crystal; symmetry; case; method; result; expt.
NiCoTe2; P-3m1; -; r2SCAN; ΔH_f -0.07 eV atom⁻¹; -
PbGeF8; C2/m; -; HSE06; calculated electronic band gap 4.79 eV; -
TaSbIF7; P21; -; HSE06; calculated electronic band gap 4.42 eV; -
Sn3Br2Cl4; Pnma; -; optB86b-vdW; ΔH_f -1.08 eV atom⁻¹; -
Th2ZrPt3Sn3; Imm2; -; r2SCAN; ΔH_f -1.14 eV atom⁻¹; -
V3Li3O8; R-3m; -; r2SCAN+U; ΔH_f -2.38 eV atom⁻¹; -
TiNF; Pmmn; -; r2SCAN+D3; "ρ 3.95 g/cm3; decomposition energy (negative if stable) 37 meV per atom"; -
perovskite VCdO3; Pnma; u: 7.0, double counting: following, kelvin: 600; PBEsol+DMFT at 600 K with U = 7 eV; magnetic-ion character at the poorer band edge in DMFT, set to 0 if gapless or if a wide band determines the gap 0.0 %; -
CoO2; Pnnm; spin polarisation off; r2SCAN; V/N 8.4 Å3/atom; CoO2 (Cm): volume = 10.12 Å³/atom (diffraction)
FeMnGd2C4; Pm; -; r2SCAN; V/N 12.8 Å3/atom; -
BaCsAs2P5; P2_1/m; -; r2SCAN+rVV10; "ρ 3.38 g/cm3; decomposition energy (negative if stable) 26 meV per atom; cohesive energy per atom 3.54 eV atom⁻¹"; -
Sm3Tl5; Cmcm; -; PBE; V/N 28.3 Å3/atom; -